Calculated properties

Compound	Space group	System	Method	Remark	Highest zone-center phonon [cm-1]	experiment
ordered In₀.₅Ga₀.₅Se	-	isolated sheet	DFT (PBE)	without LO-TO splitting	261	-
B₂NP	P3m1	+2% equibiaxial strain in (112̄0)	GFN1-xTB (tight binding)	without LO-TO splitting	901	-
scandium(III) phosphate	I4̄	-	r2SCAN meta-GGA	without LO-TO splitting	1103	-
Cd6S3Se2Te	P31m	-	PET-OMAD-S (machine-learned potential)	without LO-TO splitting	264	-
ordered ZnS₀.₅Se₀.₅	P3m1	-	DFT-LDA	without LO-TO splitting	317	-
Cd4Mg2S5Te	P3m1	-	PET-MAD-S 1.6+D3(BJ) (machine-learned potential)	without LO-TO splitting	394	-
CeY	R3̄m	-	PET-OMat-S (machine-learned potential)	without LO-TO splitting	101	-
WMoGe2Si2	Cm	-	PET-OMat-S (machine-learned potential)	without LO-TO splitting	377	-
HfWCN	P3m1	-	PET-OMat-S (machine-learned potential)	without LO-TO splitting	723	-
WZ aluminium arsenide	-	-	DFT (PBEsol)	without LO-TO splitting	357	AlAs (zinc blende, F-43m): highest zone-centre phonon = 363 cm⁻¹ (Raman)
GeHfO₄	P4̄2₁m	-	MACE-MPA-0 (machine-learned potential)	without LO-TO splitting	780	-
ordered Sn₀.₅Ge₀.₅	P6₃/mmc	-	DFT (PBE)	without LO-TO splitting	132	-
WRuAl₃	I4mm	-	PET-OMat-S (machine-learned potential)	without LO-TO splitting	399	-
NaAu₂	Fd3̄m	-	MACE-MPA-0 (machine-learned potential)	without LO-TO splitting	175	-
SnSeTe	-	isolated sheet, constrained to the MoSeTe lattice	PET-OMat-S (machine-learned potential)	without LO-TO splitting	162	-
Tl2NiZrTe4	I-42m	-	PET-OMat-S (machine-learned potential)	without LO-TO splitting	216	-
hcp palladium	P6₃/mmc	-	r2SCAN meta-GGA	without LO-TO splitting	213	-
TaO2F	P4/mmm	-2.4% uniaxial strain along [001]	PET-MAD-S 1.6 (machine-learned potential)	without LO-TO splitting	577	-
In2AlSbAs2	P3m1	-	revPBE	without LO-TO splitting	331	-
Pb₂AlSbO₆	P4/mmm	-	DFT (PBEsol)	without LO-TO splitting	769	-
HfWB	P3m1	-	PET-OMat-S (machine-learned potential)	without LO-TO splitting	639	-
Sr2TiRuO6	I4/m	-	SevenNet-l3i5 (machine-learned potential)	without LO-TO splitting	742	-
monoclinic indium(II) selenide	C2/m	under 1 GPa	r2SCAN+rVV10	without LO-TO splitting	223	InSe (γ (3R), R3m) at ambient pressure: highest zone-centre phonon = 225 cm⁻¹ (single crystal, A1 nonpolar mode, Raman scattering)
gallium antimonate	P3₁21	-	SevenNet-l3i5 (machine-learned potential)	without LO-TO splitting	823	-
TaSi₅Ge₆	C2	-	PET-OMAD-S (machine-learned potential)	without LO-TO splitting	385	-
wurtzite magnesium monoxide	P6₃mc	strained +3.6% in shear between [11̄00] and [0001]	r2SCAN+D4	without LO-TO splitting	544	unstrained MgO (rocksalt, Fm-3m): highest zone-centre phonon = 401 cm⁻¹ (powder, IR absorption)
Ti₂PbSnO₆	R3̄	-	SevenNet-l3i5 (machine-learned potential)	without LO-TO splitting	616	-
cotunnite (plumbous chloride)	-	ε = +1.6% along [100], all other strain components zero	DFT (PBEsol)	without LO-TO splitting	218	-
cubic potassium tin triiodide	-	under 2 GPa	r2SCAN meta-GGA	doubtful: the k-mesh, or the interpolation on it, may be too coarse; without LO-TO splitting	85	-
molybdenum(IV) selenide	-	isolated sheet	revPBE	without LO-TO splitting	331	-
lanthanum yttriate	P3̄m1	+0.5% equibiaxial strain in (101̄0)	DFT (PBEsol)	without LO-TO splitting	541	-
InAl2As3	P3m1	-	r2SCAN meta-GGA	without LO-TO splitting	372	-